GGA-PBEsol predicts that a (111)-oriented BFe2Rh6 surface in Fm-3m (thickness t = 8.9 Å) has a total magnetic moment per atom of 0.9 μB per atom. HISS gives a (11-20)-oriented Cl6CsInV surface in P312 (thickness t = 6.5 Å) (remark: not the ground state) a total magnetic moment per atom of 0.3 μB per atom. r²SCAN predicts that Cu2NiO3 in Pmmn (remark: not the ground state) has a total magnetic moment per atom of 0.4 μB per atom. HSE03 gives the (110) surface of PdNi4 in I4/m (4.0 Å film) a total magnetic moment per atom of 0.8 μB per atom. GGA-PBEsol gives CuMnO2 in I4_122 a total magnetic moment per atom of 0.8 μB per atom. BEEF-vdW predicts that a (110)-oriented AlCo2Mn surface in Fm-3m (thickness t = 8.0 Å) has a total magnetic moment per atom of 1.1 μB per atom. HSE gives FeMnNi8Pt2 in C2/m a total magnetic moment per atom of 1.3 μB per atom. GGA-PBEsol gives a (110)-oriented Fe8Mn surface in I4/mmm (thickness t = 5.9 Å) a total magnetic moment per atom of 2.1 μB per atom. GGA-PBEsol gives FeMnNiPd in C2/m (remark: doubtful) a total magnetic moment per atom of 0.8 μB per atom. vdW-DF2 predicts that a (110)-oriented CoIr2Pt surface in P4mm (thickness t = 3.8 Å) has a total magnetic moment per atom of 0.4 μB per atom. r2SCAN+rVV10 predicts that a (11-20)-oriented BaMnP2Se8 surface in P-3 (thickness t = 9.1 Å) has a total magnetic moment per atom of 0.3 μB per atom. Experiment gives MnCu2Al (Fm-3m) a saturation moment per atom of 0.9 μB (single crystal, 4 K, vibrating sample magnetometer). DFT-LDA gives MnCu2Al Heusler alloy in Fm-3m a total magnetic moment per atom of 0.9 μB per atom. r²SCAN gives the (001) surface of BaAgCrTe3 in P21/m (9.5 Å film) a total magnetic moment per atom of 0.5 μB per atom. TASK gives CoFe3Ni5Pt in Pm a total magnetic moment per atom of 1.5 μB per atom. HSE12s gives the (100) surface of Mn2CoAl2B2 in Cmmm (4.3 Å film) a total magnetic moment per atom of 1.2 μB per atom. GGA-PBEsol gives a slab model of the (0001) surface of Mo2Ta5 (around 13 Å thick, {111} surface in the parent cubic setting, substitutional V on the outermost Ta sites) a total magnetic moment per atom of 0.2 μB per atom. r²SCAN predicts that VFe2Pd4Pt2 in C2/m (remark: doubtful) has a total magnetic moment per atom of 0.7 μB per atom. HISS predicts that a (11-20)-oriented CoFe2Ni surface in R3m (thickness t = 4.9 Å) has a total magnetic moment per atom of 2.3 μB per atom. WC gives NbO4V in I4_1/a a total magnetic moment per atom of 0.3 μB per atom. r²SCAN predicts that the (100) surface of Co2PtNi8 in C2/m (6.1 Å film) has a total magnetic moment per atom of 1.0 μB per atom. vdW-DF-cx predicts that a (100)-oriented CoP2SrV surface in I-4m2 (thickness t = 7.6 Å) has a total magnetic moment per atom of 0.1 μB per atom. DFT-LDA predicts that a (110)-oriented FeNi4Pt4 surface in I4/mmm (thickness t = 11.1 Å) has a total magnetic moment per atom of 0.8 μB per atom. rev-vdW-DF2 predicts that a two-dimensional structure of CdCl2-type cobalt chloride (2 monolayers) has a total magnetic moment per atom of 1.0 μB per atom. r²SCAN predicts that ordered Hf1.5Ti0.5CrIr in I4mm (remark: doubtful) has a total magnetic moment per atom of 0.2 μB per atom.